According to GGA-PBEsol, Au8NbW [Cmmm] has a bulk modulus of 192 GPa.

Experiment gives unstrained MgTa2O6 (P42/mnm) a volume of 11.38 Å³/atom (diffraction). At the HSE level, trirutile-type magnesium tantalate (under uniaxial strain of -1.6% in the [110] direction) shows a volume of 11.3 Å³/atom.